First-principles data

monoclinic BrFFr₃H in C2/m was studied in HSE06, where its average volume per atom equals 40.3 Å3/atom.
As measured, SnO2 (P42/mnm) has a volume of 11.91 Å³/atom (diffraction). hexagonal tin dioxide in P6₂22 was studied in HSE06, where its average volume per atom equals 22.8 Å3/atom.